Simulation summary

α-quartz GeO2 (space group P3221) by HSE06@PBE → theoretical E_gap 5.3 eV [experiment: band gap = 6.6 eV (hexagonal, quartz type)]
AlBNP (space group P3m1), neutral H interstitial, 36-atom cell, from the pure elements by LDA (remark: doubtful: it includes the strain energy of another functional's geometry) → formation energy E_f -0.7 eV
GeSiC (space group Imm2), (010) surface, 6.8 Å film by rVV10 (remark: doubtful: it includes the strain energy of another functional's geometry) → surface energy per unit area 1.6 J/m^2
Cs₄PBr(112̄0) slab (space group R3̄m, no. 166), film 6.2 angstroms in thickness by GGA-PBE → theoretical E_gap 0.2 eV
Al₂CuTi₃ (space group P2/m, no. 10) by LDA → N(E) within ~0.2 eV of EF 1.079 states/eV per atom, maximum spin magnetic moment on a single atom 0.000 μB
A15 tantalum by EAM (force field) → average volume per atom 18 Å³/atom [experiment: Ta (P-421m): volume = 18.44 Å³/atom (295 K, diffraction)]
BAlAsSb (space group Cm, no. 8) by GGA-PBEsol → average volume per atom 21 Å³/atom
Al₄ZnMgO₈ (space group F4̄3m, no. 216) by MACE-MPA-0 (machine-learned potential) → formation energy -3.0 eV/atom
Ti₂HfSnO₈ (space group P3m1, no. 156) by GGA-PBEsol (remark: doubtful) → formation energy -2.7 eV/atom
RhRu₃(010) slab (space group Pmmn, no. 59), film 6.5 angstroms in thickness by SevenNet-l3i5 (machine-learned potential) → surface energy per unit area 2.5 J/m^2
orthorhombic perovskite strontium zirconate(001) slab (space group Pnma, no. 62), film 11.5 angstroms in thickness by r²SCAN+rVV10 (remark: doubtful: it includes the strain energy of another functional's geometry) → surface energy per unit area 1.5 J/m^2
Co₃Cl₅Br (space group Cm, no. 8) by rev-vdW-DF2 → average bond length from Co to its 6 closest atoms 2.441 angstrom
ferroelectric orthorhombic zirconia, neutral Zr monovacancy (VZr), 24-atom host supercell by GGA-PBEsol → avg. 1NN radial relaxation around the defect (+ outward, − inward) 0.256 angstrom, maximum host-atom displacement 0.920 angstrom
Si₃H (space group P3̄m1, no. 164), nanosheet, 2-layer stack by LDA → electron effective mass m* 0.21 mₑ
RuZrN₂(112̄0) slab (space group R3̄m, no. 166), film 6.6 angstroms in thickness by GGA-PBEsol → E_vac − EF 4.2 eV
BeZn3O4 (space group Cm) by AM05 → theoretical largest spacing between adjacent energy levels near the Fermi level 1.460 eV, theoretical gap between the highest occupied and lowest unoccupied levels 1.460 eV
Zr3SiO8 (space group P-43m), neutral Zr vacancy, 48-atom cell by GGA-PBEsol → net spin magnetization integrated over the cell 4.001 μB, maximum spin magnetic moment on a single atom 0.500 μB
Al₂SeS (space group P6̄m2, no. 187), Sb substitutional on Se (SbSe), 1-in-8 doping, with -2.25% equibiaxial strain parallel to (0001) by PBE+D3 (remark: doubtful: the moment doesn't fit the electron count, so bands are partly filled on this k-mesh) → net spin magnetization integrated over the cell 0.556 μB, maximum spin magnetic moment on a single atom 0.137 μB
Zn₂Ca₃BaN₄ (space group Amm2, no. 38) by GGA-PBE → average bond length from Ba to its 5 closest atoms 2.668 angstrom
LaSiGeTaO8 (space group I-4m2), (100) surface, 6.9 Å film by GGA-PBEsol → theoretical E_gap 3.0 eV
TiGe₂O₆(001) slab (space group C2, no. 5), film 5.8 angstroms in thickness by LDA+U (remark: doubtful: it includes the strain energy of another functional's geometry) → surface energy per unit area 1.4 J/m^2
AuGaTe2 (space group P3m1) by LDA → lowest zone-centre optic mode frequency (negative when imaginary) 26.01 1/cm
Pb₃InPd₁₂ (space group Im3̄m, no. 229) by GGA-PBE → ΔH_mix relative to Pd₃In (Pm3̄m) and Pd₃Pb (Pm3̄m) 3.297 meV/atom
L12 Pt₃Ti(111) slab, film 13.5 angstroms in thickness by optB88-vdW → N(E) within ~0.2 eV of EF 0.409 states/eV per atom
HfZrS3Se (space group Cm), sheet, 2 layers by LDA (remark: doubtful) → electron affinity χ 5.4 eV
Al₂InP₂As(112̄0) slab (space group P3m1, no. 156), film 6.0 angstroms in thickness by HSE06@PBE → IP 5.8 eV
TiSi₃C₄(112̄0) slab (space group P3m1, no. 156), film 6.3 angstroms in thickness by r²SCAN → IP 5.0 eV
Ta₃Ti₃C₄Si₂ (space group P3m1, no. 156), vanadium substitutional on Ta (site 3 of 3), 1/12 substitution by GGA-PBE → lattice parameter a 3.116 angstrom, c lattice constant 17.79 angstrom, average distance from the impurity site to the 6 nearest atoms 2.188 angstrom, change in cell volume per atom -0.758 %
In₂Ca₂SbAs (space group Pm, no. 6) by SCAN (remark: doubtful: it includes the strain energy of another functional's geometry) → ΔH_mix relative to CaInSb (R3m) and CaInAs (R3m) 11.55 meV/atom
ZnCdO₂, (112̄0)-oriented film, ≈8-Å-thick layer with the outermost Cd substituted by Hg, indices in the ordered crystal's lattice basis by GGA-PBE → electron affinity χ 5.0 eV
Zn₃MgS₃Se(010) slab (space group Cm, no. 8), film 5.8 angstroms in thickness by TPSS (remark: doubtful: it includes the strain energy of another functional's geometry) → surface energy per unit area 0.4 J/m^2
wurtzite zinc sulfide(101̄0) slab, film 13.1 angstroms in thickness by PBE+D3 → IP 5.9 eV [experiment: ZnS (phase not stated): ionisation energy = 7.5 eV]